Calculated properties

SnGe (P63/mmc) by GGA-PBEsol => density of states within about 0.2 eV of the Fermi level 0.523 states/eV per atom, mean Fermi velocity 10.80 10⁵ m/s, energy relative to the P3m1 structure 61.62 meV/atom
Ba3SrTi2O8 (No. 38) by GGA-PBEsol (remark: doubtful) => mean electron mass 0.62 m_e
AgAl (R-3m), -2% uniaxial strain along [1-100] by MACE-MPA-0 (machine-learned potential) => volume 17 Å³/atom
MgZnO2 (No. 26) by rigid-ion Morse (force field) => lowest optical phonon at the zone centre (negative if imaginary) 96.32 cm⁻¹
Cd3SSeTe (No. 156), -1.5% biaxial strain parallel to (0001) by r²SCAN => strain normal to the (0001) plane 1.304 %
NbW2MoS8 (No. 156), under 1 GPa by PBE+D3(BJ) => change in volume -1.769 %
GeSi4C4Sn (No. 156), under 4 GPa by GFN1-xTB (tight binding) => density of states within about 0.2 eV of the Fermi level 0.332 states/eV per atom
HfMoCN (No. 156), +1.5% biaxial strain parallel to (0001) by TPSS => density of states within about 0.2 eV of the Fermi level 0.416 states/eV per atom, mean Fermi velocity 3.848 10⁵ m/s
Ba2ScTaO6 (No. 225), fixed Ba2YTaO6 cell by GGA-PBEsol => lowest optical phonon at the zone centre (negative if imaginary) 78.09 cm⁻¹, mean electronic relative permittivity 5.020, long-wavelength refractive index (mean over directions) 2.241, birefringence (extraordinary less ordinary index) 0.000
InAlSb2 (No. 115), ε = +1% along [100], all other strain components zero by GGA-PBEsol => hole mass (harmonic mean over directions) 0.070 m_e, energy relative to the unstrained cell 0.835 meV/atom, uniaxial stress, positive in tension 0.844 GPa
In3AsSb2 (No. 44), uniaxial [100] strain of +0.75% by GGA-PBE => energy relative to the unstrained cell 0.323 meV/atom, uniaxial stress, positive in tension 0.374 GPa
BaHgAs (P63/mmc) by PET-OMAD-S (machine-learned potential) => volume 29 Å³/atom
Ge3Si7 (No. 160) by GGA-PBEsol => lattice constant a 3.889 Å, lattice constant c 47.60 Å, density 3.312 g/cm³, mean distance to the nearest neighbour 2.368 Å, shortest distance from Ge to its first shell of neighbours 2.386 Å, longest distance from Ge to its first shell of neighbours 2.448 Å
rhombohedral AgBiSe2 (R-3m) by HSE06@PBE => calculated smallest direct gap 1.297 eV
Si5C3 (No. 215), -1.5% biaxial strain parallel to (001) by GGA-PBE => volume 12 Å³/atom
rock-salt SrSe (Fm-3m), -1.2% uniaxial strain along [001] by PBE+D3(BJ) => volume 30 Å³/atom; vs observed: unstrained SrSe (Fm-3m): volume 30.23 Å³/atom (diffraction)
K2ReBr6 (Fm-3m), on the lattice of K2ReCl6 by r²SCAN => bulk modulus 45 GPa
Sc2BiFeO6 (No. 8), -2% biaxial strain parallel to (001) by GGA-PBEsol => largest spin moment on one atom 3.834 μB, energy relative to the unstrained cell 3.540 meV/atom, mean in-plane stress, positive in tension -1.465 GPa
AuAgGa2 (No. 225), under 3 GPa by GGA-PBE => volume 17 Å³/atom
SrSi2Ge (No. 123), under 0.5 GPa by PBE+SOC => volume 21 Å³/atom
CdIn4As4S (No. 160) by GGA-PBE => energy of formation -0.3 eV/atom
A15 Nb3Pb by GGA-PBEsol (remark: doubtful: the average over energy may be far from the value at the Fermi level itself, and can even change the other way) => density of states within about 0.2 eV of the Fermi level 1.369 states/eV per atom
La2PtO4 (No. 139) by GGA-PBEsol => density of states within about 0.2 eV of the Fermi level 0.279 states/eV per atom
nickel orthotellurate (Ni3TeO6) (No. 146) by GGA-PBEsol => calculated band gap 0.2 eV; vs observed: optical gap 2.6 eV (roughly, the onset of strong interband transitions, at 4.2 and 300 K, from optical transmittance, on a single crystal)
RbTlBi2O4 (C2) by SevenNet-0+D3(BJ) (machine-learned potential) (remark: without LO-TO splitting) => top optical phonon 523 cm-1
sodium peroxide (NaO) (No. 71), -2.4% biaxial strain parallel to (010) by GGA-PBE => volume 13 Å³/atom; vs observed: unstrained NaO (P-62m): volume 12.48 Å³/atom (diffraction)
Sb2AsPO10 (No. 5), ε = -2.25% along [001], all other strain components zero by GGA-PBE => mean electron mass 0.54 m_e
LaScPb (No. 139) by LDA+SOC => calculated band gap 0.0 eV
YSc2Ga3N6 (Cm) by r²SCAN => energy of formation -1.1 eV/atom
manganese selenide (MnSe) (No. 194), (10-10) biaxial strain, ε∥ = +1.5%, ε⊥ = 0 by rSCAN => net moment 0.0 μB/atom
Er2CoNi6As4 (No. 31) by GGA-PBE => volume 14 Å³/atom
calcio-olivine (dicalcium silicate), -1.2% biaxial strain parallel to (010) by GGA-PBEsol => longest distance from Si to its first shell of neighbours 1.662 Å, strain normal to the (010) plane 1.077 %